Calculated properties

| formula | symmetry | case | method | remark | result | measured |
|---|---|---|---|---|---|---|
| MgSnS₂ | P4/nmm | - | rVV10 | - | electron effective mass 0.52 m_e | - |
| Zn₂SnSiO₆ | R3 | - | DFT (PBE) | - | hole mass (harmonic mean over directions) 2.172 m_e; shear modulus (Hill average) 34.08 GPa; Young's modulus (Hill average) 93.59 GPa; elastic constant C11 295.6 GPa; elastic constant C12 118.0 GPa | - |
| PtAgCu₄ | Pm | +1% biaxial strain parallel to (001) | DFT (PBE) | - | density of states within about 0.2 eV of the Fermi level 0.290 states/eV per atom | - |
| Si₃As₄ | P4̄3m | in the unit cell of Ge₃As₄ | DFT (PBE) | - | electron effective mass 0.34 m_e | - |
| GaAl₂P₃ | I4̄m2 | in the unit cell of GaAl₂As₃ | r2SCAN meta-GGA | - | hole mass (harmonic mean over directions) 0.285 m_e; shear modulus (Hill average) 48.99 GPa; Young's modulus (Hill average) 112.6 GPa; elastic constant C11 125.1 GPa; elastic constant C12 6.95 GPa | - |
| GeBi₂Te₄ | - | nanosheet | DFT (PBE) | - | calculated smallest direct gap 0.694 eV | - |
| Co2As | P4/nmm | - | DFT-LDA | - | magnetic moment 0.3 μB/atom | - |
| MgCd₂ZnO₄ | Pm | under uniaxial strain of +2% in the [001] direction | DFT (PBEsol) | - | lattice constant a 5.179 Å; lattice constant b 3.397 Å; lattice constant c 6.253 Å; density 5.713 g/cm³; mean distance to the nearest neighbour 2.028 Å; shortest distance from Mg to its first shell of neighbours 1.967 Å | - |
| Ba₂InSbS₅ | Cmc2₁ | - | MACE-MPA-0 (machine-learned potential) | without LO-TO splitting | highest zone-center phonon 317 cm-1 | - |
| rock-salt InN | Fm-3m | - | DFT-LDA | - | calculated smallest direct gap 1.248 eV | InN (P63mc): band gap = 0.7 eV (300 K, direct) |
| VHf | Pm3̄m | - | CHGNet 0.3.0 (machine-learned potential) | not the ground state | shear modulus (Hill average) 19.28 GPa; Young's modulus (Hill average) 55.63 GPa; elastic constant C11 193.6 GPa; elastic constant C12 146.4 GPa; elastic constant C44 16.82 GPa; Poisson's ratio (Hill average) 0.443 | - |
| LiFeAs | P4/nmm | - | DFT (PBEsol) | - | magnetic moment 0.1 μB/atom | - |
| Cd₇S₅Se₂ | I4̄m2 | - | PET-OMAD-S (machine-learned potential) | - | elastic constant C44 22.75 GPa; Poisson's ratio (Hill average) 0.375; longitudinal speed of sound in a polycrystal 3.913 km/s; transverse speed of sound in a polycrystal 1.750 km/s; elastic Debye temperature 199.3 K | - |
| Ga4As3P | Cm | -2% biaxial strain in the (001) plane | HSE06@PBE | - | calculated smallest direct gap 1.481 eV | Ga4As3P (alloy, F-43m): band gap = 1.72 eV (film, photoluminescence) |
| β-Mg3As2 | P-3m1 | - | PET-MAD-S 1.6 (machine-learned potential) | - | lowest optical phonon at the zone centre (negative if imaginary) 115.3 cm⁻¹ | - |
| Fe₂MnNiB₄ | Pm | - | DFT (PBE) | - | density of states within about 0.2 eV of the Fermi level 0.385 states/eV per atom; spin polarisation near the Fermi level -42.90 %; largest spin moment on one atom 1.724 μB | - |
| CdMnZnS₃ | Imm2 | +0.75% biaxial strain parallel to (001) | DFT (PBEsol) | - | electron effective mass 0.31 m_e | - |
| Cd₃HgO₄ | Pm3̄m | - | DFT (PBE) | - | calculated band gap 0.0 eV | - |
| SnSi4C5 | Imm2 | - | DFT (PBE) | - | lattice constant a 3.189 Å; lattice constant b 16.02 Å; lattice constant c 4.520 Å; density 4.188 g/cm³; mean distance to the nearest neighbour 1.918 Å | - |
| Te | Pmma | - | r²SCAN+rVV10 | doubtful | mean Fermi velocity 11.93 10⁵ m/s | - |
| Nb2Ta3Ru3 | R-3m | at 3 GPa | PET-OMat-S (machine-learned potential) | - | volume 17 Å³/atom | - |
| antimony(III) iodide | P6₃ | under uniaxial strain of -2.4% in the [112̄0] direction | rev-vdW-DF2 | - | electron effective mass 0.43 m_e | - |
| HgCd₇S₆Se₂ | Cm | - | DFT-LDA | - | hole mass (harmonic mean over directions) 0.173 m_e | - |
| Mg₂Zn₃O₅ | Imm2 | - | MACE-MPA-0 (machine-learned potential) | - | lowest optical phonon at the zone centre (negative if imaginary) 83.37 cm⁻¹ | - |
| Sr2CP2Cl2 | C2/m | -3% biaxial strain in the (001) plane | DFT-LDA | - | volume 25 Å³/atom | - |
| ScGe₂SbS₅ | P3m1 | -1% biaxial strain parallel to (0001) | rev-vdW-DF2 | - | electron effective mass 0.75 m_e | - |
| InAlO₃ | R32 | under uniaxial strain of +1.5% in the [11̄00] direction | DFT-LDA | - | volume 10 Å³/atom | - |
| Ga₂CS | R3m | +2% strain along [0001], no Poisson relaxation | AM05 | - | energy relative to the unstrained cell 2.308 meV/atom; uniaxial stress, positive in tension 2.061 GPa | - |
| Nb2Mo4IrPt | Pm | - | PET-OMAD-S (machine-learned potential) | - | formation energy -0.2 eV/atom | - |
| Be2TiScSi2 | P-3m1 | at 4 GPa | DFT (PBE) | - | calculated band gap 0.0 eV | - |
| SbInNi₂O₆ | R3 | - | PBE+D2 | - | largest spin moment on one atom 1.413 μB | ordered moment = 1.89 μB (for Ni, at 1.7 K, by neutron diffraction, on a powder) |
| Sn3GeS8 | P2/m | - | DFT-LDA | - | formation energy -0.5 eV/atom | - |